Simulation summary

Q: What does PBE give for ZrTaC2 (Pmm2)?
A: The formation energy is -0.19 eV/atom.

Task: estimate the PBE0@PBE result for an atomically thin sheet of InS (+1.5% biaxial strain in its plane).
Answer: computed lowest direct band-gap energy E_dir 3.255 eV

Q: What does r2SCAN give for Cu6ZnBi (Pmm2)?
A: The volumetric mass density is 9.802 g/cm^3, the ⟨dNN⟩ is 2.535 Å, the lattice parameter a is 4.218 Å, the lattice constant b is 5.596 Å, the cell length c is 4.706 Å and the average nearest-neighbor distance at the 12-coordinate Zn site is 2.650 Å.

As measured, unstrained TiO2 (Pbca) has a volume of 10.72 Å³/atom (diffraction).
Q: What does PBE give for brookite TiO2 (No. 61) (+3% uniaxial strain along [010])?
A: The mean atomic volume is 11.1 Å^3/atom.

Q: What does PBEsol give for NaAgB2H8 (P3m1)?
A: The me* is 0.66 m0.

As measured, unstrained GaAs (F-43m) has a volume of 22.59 Å³/atom (diffraction).
Q: What does PBE give for zinc-blende GaAs (No. 216) (-4.5% uniaxial strain along [111])?
A: The mean atomic volume is 23.1 Å^3/atom.

Q: What does r2SCAN give for Rb2P3 (No. 69) (on the lattice of Rb2As3)?
A: The computed E_gap is 1.09 eV.

Task: estimate the LDA result for Ga2Al4As3Sb3 (No. 8) (+4.5% shear strain between [100] and [010]).
Answer: strain energy per atom 7.346 meV atom⁻¹ and shear stress 2.082 GPa

In experiments on unstrained GaN (P63mc), the volume is 11.52 Å³/atom (diffraction).
Q: What does PET-OMat-S (machine-learned potential) give for wurtzite GaN (+1% biaxial strain in the (0001) plane)?
A: The mean atomic volume is 11.9 Å^3/atom.

In experiments on InP (F-43m), the band gap is 1.35 eV (300 K).
Q: What does WC give for cubic InP (No. 216)?
A: The computed lowest direct band-gap energy E_dir is 0.528 eV.

Q: What does r²SCAN+rVV10 give for NbCoCu (Imma) (remark: doubtful: it includes the strain energy of another functional's geometry)?
A: The formation energy is 0.02 eV/atom.

Task: estimate the PBEsol result for Pb2AlTaO6 (No. 123) (remark: doubtful).
Answer: me* 0.41 m0